Simulation summary

Q: What does r²SCAN0 give for AlGa₃P₄ [P3m1]?
A: The computed band gap is 3.01 eV.

Q: What does PBEsol give for AlAuSSe [I2₁2₁2₁]?
A: The conduction-band effective mass is 0.12 mₑ.

Q: What does PBEsol give for V₂O [P3̄m1] (keeping the Ti₂O lattice)?
A: The min. optical phonon freq. at Γ (imag. as negative) is -76.68 cm^-1.

Q: What does SevenNet-l3i5 (machine-learned potential) give for SrCa2P2 [P-3m1]?
A: The stiffness matrix element C44 is 30.89 GPa, the Poisson's ratio from the Hill-averaged bulk and shear moduli is 0.266, the aggregate compressional wave velocity V_P is 5.048 km/s, the aggregate shear-wave velocity V_S is 2.849 km/s and the Debye temperature (elastic) is 307.9 K.

Task: estimate the PBEsol+SOC result for Pt₂B [P6₃/mmc] ((0001) biaxial strain, ε = +2.25%).
Answer: DOS within ~0.2 eV of E_F 0.560 states/eV per atom

Measurements on Sn (I4/mmm) find a volume of 29.51 Å³/atom (diffraction).
Task: estimate the GFN1-xTB (tight binding) result for bct Sn [I4/mmm].
Answer: volume 19.8 Å^3/atom

Task: estimate the GFN1-xTB (tight binding) result for GaAl2PAs2 [P3m1] (at 4 GPa).
Answer: volume 21.0 Å^3/atom

Q: What does HSE06 give for Zn₃MgS₂Te₂ [Amm2]?
A: The computed minimum direct band gap is 1.938 eV and the reciprocal of the direction-averaged inverse hole effective mass is 0.359 mₑ.